Simulation summary

At the RPBE ΔSCF on r2SCAN+rVV10 geometries level, a C atom (in C6H13S; bonded to 2 H and 2 C; one of 4 alike) of reacted HexSH (split into C6H13S (on Mo) and H (on Mo)) on clean Mo(110) surface (adsorbed at an areal density of 0.89/nm²) (remark: its lab check passed, but had no case like this; other products may be lower) shows a core-level C 1s binding energy (from the Fermi level, calibrated to one measured line) of 284.65 eV.

At the r2SCAN+rVV10 level, the reaction [C5H7O2]* + Hf(MeCp)2Me2 → Me* + [C5H7O2]Hf(MeCp)2Me (Hf(MeCp)2Me2 = dimethylbis(methylcyclopentadienyl)hafnium) at a full inhibitor layer of acetylacetone (enol) (bound by Hacac + NH2* → C5H7O2* + NH3; 3.4 per nm²), less one molecule per cell, on a-Si3N4 with 4.3 NH2/nm² and 4.3 NH/nm² (1.16 nm² periodic slab model) (remark: not checked against measurements; from a constrained structure, not a true saddle; its edge-sharing tetrahedra may be unusually reactive; one patch of a glass that a learned potential made; the slab has a lower form) shows a transition-state energy (relative to the separated reactants) of 3.25 eV and an activation barrier (from the adsorbed state) of 4.15 eV.

At the r2SCAN level, the (305)[010] symmetric tilt grain boundary in MoSi2 with the C11b structure (remark: not checked against measurements; a lower structure may exist) shows a work of separation of 3.29 J/m².

At the PBEsol level, rutile TiO2 with 1 Lu for Ti and 1 Ta for Ti in 8 formula units (lowest arrangement found, stress-free, space group Cm) (remark: not checked against measurements; its symmetry isn't settled; 4f levels left out) shows a calculated band gap of 2.05 eV.

According to r2SCAN, an In atom (bonded to 6 O at 2.08 to 2.41 Å) in amorphous InGaZnO4 (cooled at 3 K/ps) (defect-free, quenched sample 5) (remark: such values missed their lab check, which had only other elements; a learned potential made the glass) has a quadrupole coupling C_Q of ¹¹⁵In of 240 MHz and a field-gradient asymmetry η of 0.60.

At the RPBE//rev-vdW-DF2 level, SiH2Cl* dissociation to SiHCl* + H* at the (110) surface of tungsten (remark: not checked against measurements) shows a reaction energy (each species adsorbed separately) of -0.42 eV.

At the ωB97M-V/SMD//B3LYP-D4 with 12 explicit outer waters level, the aqueous half-reaction [TiO(H2O)5]²⁺ + e⁻ ⇌ [Ti(OH)2(H2O)4]⁺ (remark: the method's mean absolute error on like measurements is 0.19 V) shows a standard reduction potential vs SHE of 0.09 V.

According to scalar-relativistic LDA, a two-atom system of uncharged Ca and Sn in free space (lowest-energy state found, with respect to the isolated atoms) (remark: not checked against measurements) has an interaction energy (2 Å apart) of 2.760 eV, an interaction energy (2.2 Å apart) of 0.579 eV, an interaction energy (2.4 Å apart) of -0.826 eV and an interaction energy (2.6 Å apart) of -1.574 eV.

At the r2SCAN+rVV10//rev-vdW-DF2 level, the conversion of Ta(CH3O)5(g) + 5 AlI3(g) into elemental Ta(s) + 5 Al(CH3O)I2(g) + 5/2 I2(g) (remark: this method missed its lab check, putting depositions too far uphill) shows an electronic reaction energy of 4.96 eV, a reaction free energy with each gas at 1 bar (200 °C) of 3.71 eV, a reaction free energy with each gas at 1 bar (300 °C) of 3.45 eV and a reaction free energy with each gas at 1 bar (400 °C) of 3.20 eV.

According to RPBE, rock-salt HfC has a lattice constant a of 4.679 Å. Experiment gives HfC (Fm-3m) a = 4.636 Å (X-ray diffraction).

According to HSE06-D3(BJ)//r2SCAN+rVV10, the reaction O-H* + WF6 → O-WF5* + HF at a full inhibitor layer of acetic acid (bound by AcOH + OH* → C2H3O2* + H2O; 3.4 per nm²), less one molecule per cell, on amorphous SiO2 with 4.1 OH per 100 Å² of surface (1.45 nm² periodic slab model) (remark: not checked against measurements; one patch of a glass that a learned potential made; the slab has a lower form) has a transition-state energy (relative to the separated reactants) of 0.54 eV, an activation barrier (from the adsorbed state) of 0.96 eV, a shift of the transition-state energy by the inhibitor (inhibited less uninhibited surface, each at its best site) of 0.45 eV, a reaction energy (from the separated reactants to the adsorbed products) of -0.61 eV and a reaction energy (from the separated reactants to the separated products) of -0.20 eV.

According to RPBE on r2SCAN+rVV10 geometries, isolated Ga atom on defective free-standing ML 1T-HfSe2 (one V_Se, upper Se sublayer) (remark: the same calculation in r2SCAN+rVV10 missed its lab check) has a binding energy (at its deepest site, against the free atom, positive if bound) of 1.67 eV, an energy relative to the free atom (at the transition state for passing through) of 0.43 eV, an energy relative to an adatom on the pristine sheet (at its deepest site) of 0.12 eV and an energy relative to an adatom on the pristine sheet (at the transition state for passing through) of 2.21 eV.

According to r2SCAN+rVV10, a superlattice of alternating (111) layers of perovskite SrTiO3 and BaZrO3 (3 and 1 cation planes in turn, stress-free, space group R3) (remark: not checked against measurements) has an effective coordination number of Ba of 11.8, a largest displacement of Ba from its ideal site of 0.02 Å, a mean bond length of Ti of 1.963 Å, a shortest bond of Ti of 1.928 Å, an effective coordination number of Ti of 6 and a largest displacement of Ti from its ideal site of 0.09 Å.

At the r2SCAN on r2SCAN+rVV10 geometries level, intact adsorbed MoO2Cl2 on clean m-HfO2(001) (adsorbed at an areal density of 0.95/nm²) (remark: the surface is metastable, as it has a lower form; partly dissociated, with a bond stretched by over 18%; at best metastable, as a reacted form is lower; a bond of the surface opens) shows a shift of the vacuum level by the adsorbate (relative to the adsorbate-free surface) of 0.90 eV.

According to r2SCAN+rVV10, polar orthorhombic (Pca21) Hf0.5Zr0.5O2 with Ce on 6.25% of the cation sites ((001) film at +2% biaxial strain, one quasi-random Hf15Zr15Ce2O64 cell, single domain, axis 1 the long one and 3 along the polarization as counted from fluorite) (remark: not checked against measurements) has a piezoelectric constant e33 of -2.24 C/m², a piezoelectric constant e31 of -2.94 C/m², a piezoelectric constant e32 of -2.02 C/m², a piezoelectric constant e15 of -0.52 C/m² and a piezoelectric constant e24 of 0.49 C/m².

At the r2SCAN + T-matrix and Boltzmann transport level, a Mg dopant on an Al site in cubic Al1 Sb1 (No. 216) (charge state -1, free-carrier scattering neglected, defect concentration 1 × 10²⁰ cm⁻³) (remark: this method missed its lab check on dopants that give free carriers; the defect's scattering is probably a little low) shows a reduction of the lattice thermal conductivity at 300 K of 43 % and an added thermal resistivity at 300 K of 12 m K/kW.